Simulation summary

Task: estimate the DFT-LDA result for Te5 Zn1 (Pmna) (cell parameters taken from CdTe5).
Answer: calculated band gap 0.00 eV

Task: estimate the DFT-LDA result for F6 K2 Na1 Sc1 (P4/mmm) (+0.8% biaxial strain parallel to (110)).
Answer: calculated band gap 4.82 eV

Task: estimate the DFT (PBEsol) result for a sheet of ordered W0.5Mo0.5Te2.
Answer: calculated band gap 1.17 eV

Q: What does DFT (PBE) give for rock-salt BeSe?
A: The calculated band gap is 0.00 eV.
As measured, BeSe (F-43m) has a band gap of 4.0 eV.

Task: estimate the HSE06@PBE result for Al5 N6 Y1 (P3m1) (+4.5% biaxial strain parallel to (11-20)).
Answer: calculated band gap 3.52 eV

Q: What does DFT (PBE) give for In1 La1 O3 (R-3c) (+2% strain along [0001], no Poisson relaxation)?
A: The calculated band gap is 2.60 eV.

Q: What does r2SCAN meta-GGA give for TaGaP (P-62m) (+0.5% uniaxial strain along [0001])?
A: The calculated band gap is 0.00 eV.

Task: estimate the HSE03 result for ordered In0.5Ga0.5P0.5As0.5 (P3m1) (-0.8% biaxial strain parallel to (0001)).
Answer: calculated band gap 0.53 eV

Task: estimate the HSE06@PBE result for Lu2Ge2O5 (P-3m1).
Answer: calculated band gap 1.59 eV

Q: What does DFT (PBE) give for Ge2HfN4 (Pm)?
A: The calculated band gap is 1.73 eV.

Task: estimate the SCAN result for As2 B5 P3 (R3m) (+2% biaxial strain parallel to (0001)).
Answer: calculated band gap 1.34 eV

Q: What does r2SCAN meta-GGA give for Hg2GeSe4 (I-4) (+1.5% biaxial strain in the (100) plane, other dimensions held)?
A: The calculated band gap is 0.77 eV.
Experiment gives unstrained Hg2GeSe4 (I-4) a band gap of 1.17 eV (powder, UV-vis diffuse reflectance).